Computed values

Crystal  Space group  Case  Theory  Remark  ω_max(Γ) [cm-1]  experiment
Na2Ga  I4/mcm  -  MACE-MPA-0 (machine-learned potential)  without LO-TO splitting  157  -
Si3Ge5  P-43m, #215  (001) in-plane biaxial strain of +1%  GFN1-xTB (tight binding)  without LO-TO splitting  321  -
SiGe  P3m1  +1.5% biaxial strain in the (0001) plane  PBEsol  without LO-TO splitting  465  Si0.5Ge0.5 (diamond-type random alloy, Fd-3m): highest zone-centre phonon 490 cm⁻¹ (film, 300 K, Raman scattering)
GeSi7  Pmm2, #25  at a pressure of 3 GPa  Tersoff (force field)  without LO-TO splitting  553  -
Al3As2Sb  Imm2, #44  +2.4% [100] uniaxial strain  PBEsol  without LO-TO splitting  348  -
SnGeO4  Cmmm, #65  (001) in-plane biaxial strain of +1%  PBEsol+D3(BJ)  without LO-TO splitting  761  -
SnBi2Sb2Te7  P-3m1, #164  at a pressure of 1 GPa  PET-OMat-S+D3(BJ) (machine-learned potential)  without LO-TO splitting  160  -
Li2AuP  P63/mmc, #194  (0001) in-plane biaxial strain of +1.2%  PBEsol  without LO-TO splitting  440  -
NaAgClBr  R3m, #160  -  PBEsol  without LO-TO splitting  168  -
Au3CuSn4  P-3m1  -  PBE  without LO-TO splitting  197  -
InGaO3  R3c, #161  ε = +1.6% along [11-20], all other strain components zero  PBEsol  without LO-TO splitting  616  -
Pd3Al  Pm-3m, #221  with the lattice vectors of Ni3Al  r2SCAN  without LO-TO splitting  429  -
LuYSc2O6  P4/mmm, #123  -  SevenNet-0 (machine-learned potential)  without LO-TO splitting  804  -
SrSi2  R-3m  -  r2SCAN  without LO-TO splitting  403  -
GaAlBi2  P-4m2, #115  +2% [001] uniaxial strain  r2SCAN  without LO-TO splitting  291  -
tungsten trisulphide (WS3)  Pm-3m, #221  +2.4% (111) biaxial strain, out-of-plane dimension fixed  r2SCAN  without LO-TO splitting  312  -
CoPtNi2  Pmm2, #25  -  SevenNet-0 (machine-learned potential)  without LO-TO splitting  253  -
zircon-type hafnium orthosilicate  -  ε = +3.6% along [100], all other strain components zero  PET-MAD-S 1.6 (machine-learned potential)  without LO-TO splitting  968  unstrained HfSiO4 (I41/amd): highest zone-centre phonon 1022 cm⁻¹ (powder, Raman spectroscopy)
BiPO2Se2  Cmmm, #65  -  MACE-MPA-0 (machine-learned potential)  without LO-TO splitting  643  -
alpha-tungsten disilicide  -  -  PBE  without LO-TO splitting  442  WSi2 (I4/mmm): highest zone-centre phonon 450 cm⁻¹ (film, Raman scattering)
GaAlP2  P-4m2  +1.2% biaxial strain in the (110) plane  PBEsol  without LO-TO splitting  426  -
NaLi3H8N4  C2, #5  at a pressure of 1.5 GPa  PBEsol  without LO-TO splitting  3400  -
cubic barium tin oxide  -  -  PBE  without LO-TO splitting  569  highest zone-centre phonon 723 cm⁻¹ (cubic perovskite, single crystal, LO3 mode, flux-grown, far-IR spectroscopy)
RuAl2  Fddd  -  PET-MAD-S 1.6 (machine-learned potential)  without LO-TO splitting  466  -